Computed values

Crystal, Symmetry, System, experimental value, Functional, Remark, Result
CoRu₇W₂, P3m1, -, -, PBEsol, -, a 2.706 Å; lattice parameter c 21.35 Å; density ρ 13.91 g/cc; average nearest-neighbour interatomic distance 2.613 Å
Al₂Pd₅U, I4/mmm, +2.25% (110) biaxial strain, -, PBEsol, -, a 4.127 Å; lattice parameter c 15.01 Å; density ρ 10.71 g/cc; average nearest-neighbour interatomic distance 2.654 Å; minimum first-shell distance around Pd 2.588 Å; maximum distance from Pd to its first-shell neighbors 3.228 Å
Fe3Ni, Immm, at 4 GPa, -, PBEsol, -, a 2.868 Å; cell parameter along the b axis 3.893 Å; lattice parameter c 7.770 Å; density ρ 8.660 g/cc; average nearest-neighbour interatomic distance 2.398 Å; minimum first-shell distance around Fe 2.392 Å
C2H6N10S2, P-1, at 6 GPa, -, r2SCAN+D3(BJ), -, a 5.446 Å; cell parameter along the b axis 5.345 Å; lattice parameter c 6.657 Å; density ρ 2.222 g/cc; average nearest-neighbour interatomic distance 1.248 Å; minimum first-shell distance around N 1.036 Å
Fe2AlGe, Fmm2, spins ferromagnetic, -, PBEsol, -, a 5.675 Å; cell parameter along the b axis 11.35 Å; lattice parameter c 11.32 Å; density ρ 7.702 g/cc; average nearest-neighbour interatomic distance 2.426 Å
pyrite-type PbO2, Pa-3, +1% uniaxial strain along [111], "unstrained PbO2 (plattnerite, P42/mnm): density 9.375 g/cm³ (given as specific gravity)", r²SCAN, -, a 5.385 Å; density ρ 10.18 g/cc; average nearest-neighbour interatomic distance 2.194 Å; minimum first-shell distance around Pb 2.189 Å; maximum distance from Pb to its first-shell neighbors 2.211 Å; average lateral strain -0.289 %
TiNi2Al5, P2/m, -, -, r²SCAN, -, a 4.588 Å; cell parameter along the b axis 5.570 Å; lattice parameter c 4.623 Å; density ρ 4.450 g/cc; average nearest-neighbour interatomic distance 2.680 Å; β (conventional cell) 108.5 deg
Al₂GeNi₂Ta, I4/mmm, -, -, r²SCAN, -, a 3.999 Å; lattice parameter c 19.98 Å; density ρ 8.835 g/cc; average nearest-neighbour interatomic distance 2.530 Å
IrAl3, P63/mmc, -, c = 7.756 Å (Na3As type), r²SCAN, -, a 4.269 Å; lattice parameter c 7.739 Å; density ρ 7.427 g/cc; average nearest-neighbour interatomic distance 2.509 Å
SiBr₃ (disilicon hexabromide), R-3, -, -, HSE06+D3, doubtful: two programs disagree under rev-vdW-DF2, a 6.792 Å; lattice parameter c 22.04 Å
La₂Zr₂O₇ (lanthanum zirconium oxide), C2/m, +3% (001) biaxial strain, unstrained La2Zr2O7 (Fd-3m): density 6.05 g/cm³, HSE06, -, a 7.341 Å; cell parameter along the b axis 10.38 Å; lattice parameter c 5.459 Å; density ρ 4.668 g/cc; average nearest-neighbour interatomic distance 2.061 Å; minimum first-shell distance around O 1.976 Å
Ag₃La₂Pt₃, Amm2, +1.2% (001) biaxial strain, -, r²SCAN, -, a 4.648 Å; cell parameter along the b axis 5.915 Å; lattice parameter c 12.52 Å; density ρ 11.45 g/cc; average nearest-neighbour interatomic distance 2.887 Å; minimum first-shell distance around Ag 2.833 Å
Ag₃NaS₂Se₂Zr, Cmm2, -, -, r²SCAN, -, a 8.669 Å; cell parameter along the b axis 8.869 Å; lattice parameter c 6.196 Å; density ρ 4.600 g/cc; average nearest-neighbour interatomic distance 2.554 Å
CoAg, R-3m, -, -, PBEsol, -, a 2.671 Å; lattice parameter c 13.32 Å; density ρ 10.10 g/cc; average nearest-neighbour interatomic distance 2.671 Å; minimum first-shell distance around Co 2.671 Å; maximum distance from Co to its first-shell neighbors 2.703 Å
CdO₁₀V₄, Amm2, "ε_[001] = +1.5%, uniaxial", -, r²SCAN, -, a 11.28 Å; cell parameter along the b axis 3.600 Å; lattice parameter c 10.99 Å; density ρ 3.543 g/cc; average nearest-neighbour interatomic distance 1.759 Å; minimum first-shell distance around Cd 2.213 Å
SrAg4, I4/mmm, -, -, r²SCAN, -, a 4.382 Å; lattice parameter c 12.11 Å; density ρ 7.411 g/cc; average nearest-neighbour interatomic distance 2.853 Å; minimum first-shell distance around Sr 3.376 Å; maximum distance from Sr to its first-shell neighbors 3.738 Å
BaBi₂Sn, Cmcm, -, -, r²SCAN, -, a 4.894 Å; cell parameter along the b axis 12.55 Å; lattice parameter c 9.194 Å; density ρ 7.927 g/cc; average nearest-neighbour interatomic distance 3.298 Å; minimum first-shell distance around Ba 3.539 Å
C₂H₆Zn, P2₁/c, pressurized to 4 GPa, "C2H6Zn (P21/c): a = 7.457 Å (single crystal, 150 K, single-crystal X-ray diffraction, on the paper's own axes)", HSE06+D3, -, a 3.592 Å; cell parameter along the b axis 6.463 Å; lattice parameter c 6.827 Å; density ρ 2.275 g/cc; average nearest-neighbour interatomic distance 1.183 Å; minimum first-shell distance around C 1.088 Å
CMn₆N₂, P-31m, pressurized to 10 GPa, -, PBEsol, -, a 4.659 Å; lattice parameter c 4.296 Å; density ρ 7.600 g/cc; average nearest-neighbour interatomic distance 1.890 Å
MgS₃Si, C2/c, -, -, r²SCAN, -, a 11.87 Å; cell parameter along the b axis 11.11 Å; lattice parameter c 6.204 Å; density ρ 2.477 g/cc; average nearest-neighbour interatomic distance 2.189 Å; β (conventional cell) 103.2 deg
As₅BGa₃In, R3m, pressurized to 8 GPa, -, r²SCAN, -, a 3.828 Å; lattice parameter c 47.74 Å; density ρ 5.832 g/cc; average nearest-neighbour interatomic distance 2.301 Å; minimum first-shell distance around Ga 2.355 Å; maximum distance from Ga to its first-shell neighbors 2.381 Å
CoPbS₂, P4/nmm, spin-unpolarized, -, PBEsol, -, a 4.124 Å; lattice parameter c 8.693 Å; density ρ 7.420 g/cc; average nearest-neighbour interatomic distance 2.400 Å
brookite (titanium(IV) oxide), -, "ε_[100] = +1.5%, uniaxial", "TiO2 (Pbca): a = 5.145, b = 9.184, c = 5.447 Å (diffraction, on the paper's own axes); unstrained TiO2 (brookite, Pbca): density 4.17 g/cm³ (given as relative density)", r²SCAN, -, a 5.227 Å; cell parameter along the b axis 9.135 Å; lattice parameter c 5.439 Å; density ρ 4.085 g/cc; average nearest-neighbour interatomic distance 1.895 Å; minimum first-shell distance around O 1.876 Å
GeNTi₂, R-3m, -, -, r²SCAN, -, a 3.033 Å; lattice parameter c 19.51 Å; density ρ 5.846 g/cc; average nearest-neighbour interatomic distance 2.250 Å
GeSi₅Sn₆, P3m1, -, -, r²SCAN, -, a 4.238 Å; lattice parameter c 21.13 Å; density ρ 4.676 g/cc; average nearest-neighbour interatomic distance 2.542 Å; minimum first-shell distance around Si 2.376 Å; maximum distance from Si to its first-shell neighbors 2.616 Å
Lu2ScAlO6, C2/m, -1.5% uniaxial strain along [010], -, r²SCAN, -, a 9.289 Å; cell parameter along the b axis 5.285 Å; lattice parameter c 5.330 Å; density ρ 7.836 g/cc; average nearest-neighbour interatomic distance 1.970 Å; minimum first-shell distance around Lu 2.172 Å
Al₃AsInN₃, Cm, -, -, PBEsol, "doubtful: the k-mesh, or the interpolation on it, may be too coarse", a 13.11 Å; cell parameter along the b axis 3.185 Å; lattice parameter c 6.928 Å; average nearest-neighbor distance at the 4-coordinate As site 2.595 Å
SSb₈Se₅Te₆, Cm, "ε_[100] = +3%, uniaxial", -, r2SCAN+D3(BJ), -, a 40.99 Å; cell parameter along the b axis 4.119 Å; lattice parameter c 7.155 Å; density ρ 5.967 g/cc; average nearest-neighbour interatomic distance 2.851 Å; minimum first-shell distance around Se 2.726 Å
rosiaite-type nickel(II) antimonate, -, pressurized to 1.5 GPa, "NiSb2O6 (P-31m) at ambient pressure: a = 5.076, c = 4.533 Å (powder XRD)", r²SCAN, -, a 5.161 Å; lattice parameter c 4.393 Å; density ρ 6.525 g/cc; average nearest-neighbour interatomic distance 2.004 Å; minimum first-shell distance around Ni 2.126 Å; maximum distance from Ni to its first-shell neighbors 2.126 Å
RhSnTe, P21/c, -, -, HSE06, -, a 6.676 Å; cell parameter along the b axis 6.606 Å; lattice parameter c 6.766 Å; density ρ 8.747 g/cc; average nearest-neighbour interatomic distance 2.617 Å; β (conventional cell) 117.3 deg
ordered Mg₀.₂₅Cd₀.₇₅O, Cmmm, "chemically ordered, P2/m", -, HSE06, -, a 6.518 Å; cell parameter along the b axis 9.213 Å; lattice parameter c 3.246 Å; density ρ 7.251 g/cc; average nearest-neighbour interatomic distance 2.249 Å
MoNi9Sb2, P4/mmm, -, -, r²SCAN, -, a 3.657 Å; lattice parameter c 11.04 Å; density ρ 9.763 g/cc; average nearest-neighbour interatomic distance 2.551 Å